formula & symmetry & case & lab value & theory & remark & result \\
\hline
hexagonal Nb$_4$P$_2$O & P$\bar{6}$m2 & at p = 4 GPa & - & DFT-PBEsol & - & DOS within ~0.2 eV of E$_F$ 0.468 states/eV per atom \\
rhombohedral KCrSe$_2$ & R$\bar{3}$m & biaxial ε$_∥$ = +1%, (0001) plane & unstrained KCrSe2 (R-3m): saturation moment per atom 0.6825 μB (in a saturating field, 2 K, vibrating-sample magnetometry) & DFT-PBE & - & net magnetization 0.75 Bohr magnetons per atom \\
orthorhombic Li$_2$NiO$_2$ & - & - & - & MACE-MPA-0 (machine-learned potential) & doubtful: it relaxed to a cell whose proportions differ from the given one's by over 8% & compression modulus 66 GPa \\
cubic Ir$_3$Si & Pm$\bar{3}$m & - & - & DFT-r2SCAN & without LO-TO splitting & highest optical phonon frequency at Γ 210 cm^-1 \\
La4O3Se3 & P2/m & - & - & DFT-PBEsol & - & theoretical electronic band gap 0.20 eV \\
cubic hafnium dodecaboride & Fm$\bar{3}$m & - & - & DFT-PBEsol & - & DOS within ~0.4 eV of E$_F$ 0.097 states/eV per atom \\
orthorhombic titanium(IV) oxide & Pnma & - & TiO2 (phase not stated): band gap 3.2 eV (bulk) & PBE+U & - & theoretical electronic band gap 3.44 eV \\
TaZrN2 & P-6m2 & - & - & DFT-PBE & - & theoretical electronic band gap 0.00 eV \\
rhombohedral ordered Sn$_{0.4375}$Si$_{0.5625}$ & R3m & biaxial ε$_∥$ = -4.5%, (0001) plane & - & DFT-PBEsol & - & lattice strain perpendicular to the (0001) planes 3.002 % \\
monoclinic ordered Ge$_{0.75}$Si$_{0.25}$O$_2$ & P2/m & - & - & PW91 & - & directional harmonic mean hole mass ⟨1/m$_h$*⟩⁻¹ 1.338 m₀ \\
Ru2N & R-3m & +3.6% shear strain between [0001] and [1-100] & - & rSCAN & - & DOS within ~0.2 eV of E$_F$ 1.042 states/eV per atom; average Fermi velocity 4.346 10⁵ m/s; strain energy E$_s$ 2.141 meV atom⁻¹; stress in shear 1.615 GPa \\
monoclinic ScRh$_6$C$_2$S$_2$ & Pm & under biaxial strain of +3% in the (100) plane, other dimensions fixed & - & DFT-PBE & - & DOS within ~0.4 eV of E$_F$ 0.648 states/eV per atom; strain energy E$_s$ 18.51 meV atom⁻¹; avg. in-plane stress (+ = tension) 6.272 GPa \\
orthorhombic TiTaNbCo$_9$ & Amm2 & +2% [100] uniaxial strain & - & DFT-PBE & doubtful: the cells may be in different spin or electronic states, so their differences needn't come from the stated change & ρ 9.831 g cm⁻³; average transverse strain -0.471 % \\
cubic CoRu & Pm$\bar{3}$m & - & - & DFT-PBEsol & doubtful; without LO-TO splitting & highest optical phonon frequency at Γ 219 cm^-1 \\
orthorhombic CsLaSi$_4$ & Pmmm & at the lattice parameters of RbLaSi$_4$ & - & DFT-PBE & - & DOS within ~0.2 eV of E$_F$ 0.307 states/eV per atom \\
TaSi4C5 & R3m & - & - & PET-OMat-S (machine-learned potential) & - & lowest Γ-point phonon frequency excluding acoustic modes (imaginary reported as negative) 77.00 cm^-1 \\
hexagonal PbZnS$_2$ & P$\bar{6}$m2 & - & - & DFT (LDA) & - & lowest Γ-point phonon frequency excluding acoustic modes (imaginary reported as negative) -43.33 cm^-1 \\
ilmenite-type zinc metasilicate & - & - & - & GW (G0W0 from PBE) & - & theoretical minimum direct energy gap 6.341 eV \\
ordered Hf$_{0.5}$Zr$_{0.5}$S$_2$ & - & 2D slab, +3% in-plane uniaxial strain perpendicular to the shortest lattice vector & - & PBE0@PBE & - & E$_{vac}$ − E$_{CBM}$ 4.43 eV \\
orthorhombic MnFeCoNi$_5$ & Pmm2 & - & - & WC & doubtful: it includes the strain energy of another functional's geometry & ΔE$_f$ -0.07 eV/atom \\
trigonal ordered Ta$_{0.5}$Nb$_{0.5}$C & P$\bar{3}$m1 & - & - & DFT (LDA) & - & DOS within ~0.2 eV of E$_F$ 0.473 states/eV per atom; average Fermi velocity 4.156 10⁵ m/s \\
tetragonal ordered SnS$_{0.5}$Te$_{0.5}$ & P4/mmm & - & - & MACE-MPA-0 (machine-learned potential) & - & ΔE$_f$ -0.29 eV/atom \\
InSbSe$_2$Te & - & 2D slab, at the lattice parameters of BiSbSe$_2$Te & - & DFT-PBEsol & - & theoretical minimum direct energy gap 1.135 eV \\
trigonal ordered Si$_{0.5}$Ge$_{0.5}$ & P3m1 & +2% [0001] uniaxial strain & Si0.5Ge0.5 (diamond-type random alloy, Fd-3m): highest zone-centre phonon 490 cm⁻¹ (film, 300 K, Raman scattering) & PET-OMAD-S (machine-learned potential) & without LO-TO splitting & highest optical phonon frequency at Γ 470 cm^-1 \\
orthorhombic FeIn$_2$ & Fmmm & at the lattice parameters of FeSn$_2$ & - & DFT-PBE & - & theoretical electronic band gap 0.00 eV \\
tetragonal ordered InP$_{0.8}$As$_{0.2}$ & I$\bar{4}$m2 & biaxial ε$_∥$ = -1.5%, (001) plane & - & DFT-r2SCAN & - & atomic volume 25.9 Å^3/atom \\
PbTi2NbO6 & P4/mmm & - & - & MACE-MPA-0 (machine-learned potential) & - & atomic volume 12.0 Å^3/atom \\
orthorhombic Sr$_3$CoC$_7$ & Cmcm & - & - & DFT-PBE & - & ΔE$_f$ 0.27 eV/atom \\
hexagonal germanium disulphide & P6$_2$22 & at the lattice parameters of SiS$_2$ & unstrained GeS2 (amorphous): optical gap 3.07 eV (298 K, Tauc gap) & HSE06@PBE & - & theoretical electronic band gap 2.38 eV \\
trigonal ordered In$_{0.5}$Al$_{0.5}$N & P3m1 & biaxial ε$_∥$ = +0.8%, (0001) plane & - & DFT-PBEsol & without LO-TO splitting & highest optical phonon frequency at Γ 699 cm^-1 \\
B1 lithium chloride & - & biaxial ε$_∥$ = +1%, (111) plane & unstrained LiCl (rock salt, Fm-3m): band gap 9.4 eV (mostly low-temperature values) & DFT-HSE06 & - & theoretical minimum direct energy gap 7.691 eV \\
orthorhombic GaB$_3$P$_4$ & Amm2 & Imm2 ordered phase & - & DFT-PBEsol & - & atomic volume 13.6 Å^3/atom \\